Calculated properties

According to r2SCAN+rVV10, ordered GaTe0.5Se0.5 (space group P63mc) (under biaxial strain of +1.5% in the (0001) plane) has an atomic volume of 28 Å³/atom.

According to DFT-PBEsol, TiSi (space group Cmmm) (under 2.5 GPa pressure) has a unit-cell parameter a of 3.614 angstrom, a b-axis lattice constant of 4.065 angstrom, a c-axis length of 3.773 angstrom, a volumetric mass density of 4.550 g/cm³, an average nearest-neighbor distance ⟨dNN⟩ of 2.612 angstrom and a minimum first-shell distance around Si of 2.612 angstrom. Experimentally, TiSi (Pnma) at ambient pressure has a density of 4.21 g/cm³ (X-ray).

At the DFT-r2SCAN level, AgBSi (space group P63/mmc) shows a mean density of states in a window of roughly ±0.2 eV centred on EF of 0.141 states/eV per atom.

According to DFT-PBEsol, HfFe2 (space group Fd-3m) (without spin polarization) has a mean density of states in a window of roughly ±0.2 eV centred on EF of 1.653 states/eV per atom and a ΔE relative to the FM-initialized calculation of 109.7 meV per Fe atom.

At the SevenNet-0 (machine-learned potential) level, WSi3C4 (space group P3m1) (+0.75% biaxial strain in the (0001) plane) shows a strain energy of 1.286 meV per atom and an average in-plane stress (σxx + σyy)/2 (tensile > 0) of 2.446 GPa.

According to DFT-PBEsol, CuAu-ordered In0.5Ga0.5Sb has an atomic volume of 32 Å³/atom.

According to DFT-PBE, BaCuHfO4 (space group I4mm) (remark: doubtful: it includes the strain energy of another functional's geometry) has an enthalpy of formation of -2.2 eV atom⁻¹.

At the PET-OMAD-S (machine-learned potential) level, TaMoN2 (space group P3m1) shows a lowest zone-centre optic mode frequency (negative when imaginary) of 104.0 1/cm.

At the rigid-ion Morse (force field) level, ZnSiO3 (space group R32) (-2% axial strain in the [0001] direction) shows an atomic volume of 9 Å³/atom. Experiment gives unstrained ZnSiO3 (C2/c) a volume of 11.05 Å³/atom (diffraction).

At the PBE0@PBE level, KNaTa2O6 (space group P4/mmm) (+2.4% (110) biaxial strain, out-of-plane dimension fixed) shows a calculated band gap of 4.5 eV.

At the PET-OMat-S+D3(BJ) (machine-learned potential) level, SrBiO2Cl (space group Cmcm) shows a bulk modulus B0 of 43 GPa.

According to DFT-PBEsol, CSi3 (space group R3m) has a mean density of states in a window of roughly ±0.2 eV centred on EF of 0.231 states/eV per atom and a ⟨vF⟩ of 8.292 10⁵ m/s.

According to GFN1-xTB (tight binding), GeSi5 (space group I-4m2) (-1% biaxial strain in the (110) plane) (remark: without LO-TO splitting) has a highest-frequency Γ mode without LO–TO splitting of 450 1/cm.

According to GFN1-xTB (tight binding), wurtzite AlAs (space group P63mc) (under biaxial strain of -3% in the (0001) plane) has an atomic volume of 21 Å³/atom. In experiments on unstrained AlAs (F-43m), the volume is 22.67 Å³/atom (diffraction).

According to rev-vdW-DF2, MgCdPb2O4 (space group P4mm) has an enthalpy of formation of -1.4 eV atom⁻¹.

According to DFT-PBE, Pb2LaTaO6 (space group Pmm2) (under 1.5 GPa pressure) has an atomic volume of 18 Å³/atom.

At the PBE+D3 level, LuIn3 (space group Pm-3m) (-1.2% biaxial strain in the (001) plane) shows an atomic volume of 24 Å³/atom. Experiment gives unstrained LuIn3 (Pm-3m) a volume of 23.59 Å³/atom (diffraction).

At the PET-OMat-S+D3(BJ) (machine-learned potential) level, WMo3S4Se4 (space group P3m1) (under biaxial strain of -1.2% in the (0001) plane) shows an atomic volume of 18 Å³/atom.

At the DFT-PBEsol level, ZrO2 (space group P42/nmc) (+0.5% axial strain in the [001] direction) shows an electron effective mass of 0.77 m_0.

According to DFT-PBEsol, Co4B3 (space group C2/c) (under 5 GPa pressure) has a distance from Co to its farthest first-shell neighbor of 2.225 angstrom and a change in cell volume of -1.688 %.

At the SevenNet-0 (machine-learned potential) level, Pb3HfNb2O9 (space group Cmmm) (+3% uniaxial strain along [010]) shows a strain energy of 4.788 meV per atom and a uniaxial normal stress (compression negative) of 3.706 GPa.

At the DFT-PBE level, Hf3Co2Si3 (space group Cmcm) (+2% biaxial strain in the (001) plane) shows a distance from Si to its farthest first-shell neighbor of 3.092 angstrom and a strain perpendicular to the (001) plane of -1.176 %.

At the DFT-PBEsol level, Ru2RhPt (space group P3m1) (remark: doubtful: the k-mesh, or the interpolation on it, may be too coarse) shows a mean density of states in a window of roughly ±0.2 eV centred on EF of 1.219 states/eV per atom.

According to PET-OMat-S (machine-learned potential), NiZnSe2 (space group R-3m) (-0.8% biaxial strain in the (0001) plane) has a lowest zone-centre optic mode frequency (negative when imaginary) of 66.22 1/cm.